First-principles data

Crystal	Symmetry	System	Theory	Remark	Result	measured
Si2N2O	Cmc21	B substituting for Si, 1 in 12	PBEsol	-	calculated widest DOS gap near the Fermi level E_F 4.909 eV; calculated E_gap (HOMO-LUMO) 0.000 eV	-
B2 ZrRu	-	Ru_Zr^0, 32-atom cell, Zr-rich	optB86b-vdW	doubtful: it includes the strain energy of another functional's geometry	formation energy 4.19 eV	-
SbSI	Pnma, orthorhombic	As_S, 1 in 8	PBE+D3(BJ)	-	substitution energy 1.69 eV	-
Ta2O5	Pmmn	-	r²SCAN	-	calculated direct gap E_g,dir 3.402 eV	Ta2O5 (Amm2): band gap 4.0 eV (powder, diffuse reflectance)
TiVO4	Cmmm, orthorhombic	(010) surface plane, 13.1 Å film	r²SCAN	doubtful: it includes the strain energy of another functional's geometry	γ_surf 0.38 J/m^2	-
α-WC	-	-	PBE	-	DOS near E_F (about ±0.2 eV) 0.144 states/eV per atom	-
H2NiO2	P-3m1, trigonal	ultrathin sheet, 1 layer	rev-vdW-DF2	-	conduction-band effective mass 0.72 mₑ	-
SnSb	-	(100)-oriented film, about 15 Å thick, with Si for the outermost Sn	WC	-	WF 4.48 eV	-
TaSnSi8C10	Pm, monoclinic	-	GFN1-xTB (tight binding)	-	DOS near E_F (about ±0.4 eV) 0.127 states/eV per atom; excess enthalpy over a mechanical mixture of R3m SnSi4C5 and R3m TaSi4C5 32.49 meV atom⁻¹	-
Si9C	Imm2, orthorhombic	(100) surface plane, 5.5 Å film	PBEsol	-	nearest-neighbor distance averaged over all atoms 2.123 Å; distance between the top and bottom atomic planes of the slab 4.612 Å; min. internuclear distance 1.797 Å	-
IrSi2	-	(111)-oriented film, about 10 Å thick	WC+SOC	-	calculated bandgap energy 0.00 eV	-
MgSiO3	C2/m	(001) surface, 22.2 Å film	PBE	-	E_vac − E_CBM 3.32 eV	-
CsRbPdBr6	F-43m, cubic	-	HSE06	-	calculated bandgap energy 1.48 eV	-
Hf5Zr	P-6m2, hexagonal	-	PET-MAD-S 1.6 (machine-learned potential)	-	lowest q = 0 optical phonon frequency ν_opt (minus sign if imaginary) 37.80 1/cm	-
RuCoNiAl	F-43m, cubic	(110) surface plane, 6.1 Å film	PBEsol	-	DOS near E_F (about ±0.2 eV) 1.536 states/eV per atom; spin polarization ratio near the Fermi energy -20.54 %; largest local spin magnetic moment μ_spin 1.433 μ_B	-
Sc2AlIn3N6	C2/m	(010) surface, 14.3 Å film	PBE	-	E_vac − E_CBM 3.06 eV	-